Calculated properties

Nb2Mo2GeSi7 (P4mm) by GGA-PBE → E_form -0.44 eV/atom
HfTa2TiSi4 (Pmm2) by DFT-LDA → average volume per atom 15.5 Å³/atom
orthorhombic GeNbSiTa (Pmm2, orthorhombic) by GGA-PBEsol → longest Si bond length in the first coordination shell 3.206 angstrom
wurtzite gallium phosphide, +0.75% biaxial strain in the (0001) plane by PET-OMAD-S (machine-learned potential) → E_strained − E_unstrained 1.248 meV atom⁻¹, mean in-plane stress σ_∥ (positive = tensile) 1.312 GPa
antifluorite Li2Te (Fm-3m), +0.75% uniaxial strain along [001] by PET-MAD-S 1.6 (machine-learned potential) (remark: without LO-TO splitting) → highest phonon wavenumber at q = 0 (without LO–TO splitting) 289 1/cm
orthorhombic CNTi₂ (Pmm2, orthorhombic), -1.2% biaxial strain in the (100) plane by DFT-LDA → density of states within about 0.2 eV of the Fermi energy 0.765 states/eV per atom, Fermi velocity averaged over the Fermi surface 2.319 10⁵ m/s
tetragonal LuTaO₄ (lutetium tantalate) (P4̄m2, tetragonal) by PET-OMAD-S+D3(BJ) (machine-learned potential) → lowest zone-centre optic mode frequency (negative when imaginary) -62.90 1/cm
A7 antimony, +0.75% biaxial strain in the (11-20) plane by PET-MAD-S 1.6 (machine-learned potential) → average volume per atom 32.0 Å³/atom; vs experiment: unstrained Sb (R-3m): volume 30.14 Å³/atom (diffraction)
cubic Mg₄O₇Te (F4̄3m, cubic), -3.6% biaxial strain in the (001) plane by GGA-PBEsol → average volume per atom 12.9 Å³/atom
AlB2-type TaB2 (P6/mmm), +1.5% biaxial strain in the (0001) plane by GGA-PBEsol → density of states within about 0.2 eV of the Fermi energy 0.319 states/eV per atom, Fermi velocity averaged over the Fermi surface 8.876 10⁵ m/s, E_strained − E_unstrained 6.770 meV atom⁻¹, mean in-plane stress σ_∥ (positive = tensile) 8.164 GPa
rhombohedral C₅GeSi₄ (R3m, rhombohedral) by mBJ → harmonic average of the effective mass of holes over crystal directions 0.587 mₑ
wurtzite ZnS (P63mc), -3.6% uniaxial strain along [11-20], other dimensions held by PET-OMAD-S (machine-learned potential) → E_strained − E_unstrained 10.27 meV atom⁻¹, uniaxial stress (+ tensile, − compressive) -4.819 GPa
trigonal AlN₃ScY (P3m1, trigonal) by PET-OMat-S+D3(BJ) (machine-learned potential) → lowest zone-centre optic mode frequency (negative when imaginary) 147.0 1/cm
orthorhombic MoNbSi₄ (Cmmm, orthorhombic) by WC → average volume per atom 14.0 Å³/atom
TaWC (P3m1) by PW91 → density of states within about 0.2 eV of the Fermi energy 0.338 states/eV per atom, Fermi velocity averaged over the Fermi surface 6.560 10⁵ m/s
rhombohedral Na₂NbO₆Ta (R3, rhombohedral) by PBE0@PBE (remark: doubtful: the k-points may have missed a band edge, or a crossing of bands) → calculated electronic band gap 7.02 eV
monoclinic O₅PdSe₂ (C2/c, monoclinic), -1% biaxial strain in the (010) plane by DFT-LDA → average volume per atom 12.8 Å³/atom; vs experiment: unstrained O5PdSe2 (C2/c): volume 14.49 Å³/atom (193 K, diffraction)
SiBr4 (P21/c), +1.5% biaxial strain in the (100) plane, other dimensions held by r2SCAN+D3(BJ) → conduction-band effective mass 0.74 mₑ
monoclinic CoNiO₂ (P2/m, monoclinic), +0.8% biaxial strain in the (100) plane by rigid-ion Morse (force field) (remark: doubtful) → E_strained − E_unstrained 1.307 meV atom⁻¹, mean in-plane stress σ_∥ (positive = tensile) 2.765 GPa
KAuSeO6 (P312) by HSE06@PBE → calculated electronic band gap 2.94 eV
Pb2BiVO6 (P4/mmm) by GGA-PBEsol (remark: not the ground state) → E_form -1.37 eV/atom
orthorhombic O₆Pb₂SbSc (Imm2, orthorhombic), -2.4% biaxial strain in the (100) plane by GLLB-SC (remark: doubtful) → conduction-band effective mass 0.40 mₑ
monoclinic Al₃As₆Ga₂In (Cm, monoclinic), -1.5% biaxial strain in the (001) plane by PET-OMat-S+D3(BJ) (machine-learned potential) → E_strained − E_unstrained 4.880 meV atom⁻¹, mean in-plane stress σ_∥ (positive = tensile) -2.272 GPa
monoclinic Li₅NbO₅ (C2/m, monoclinic) by GW (G₀W₀@PBE) → calculated electronic band gap 5.09 eV